Measurements on unstrained CaB6 (Pm-3m) find a volume of 10.17 Å³/atom (diffraction). When CaB6 in Pm-3m (+1.6% biaxial strain in the (110) plane) is calculated with rVV10, the average volume per atom is 10.4 Å³ per atom.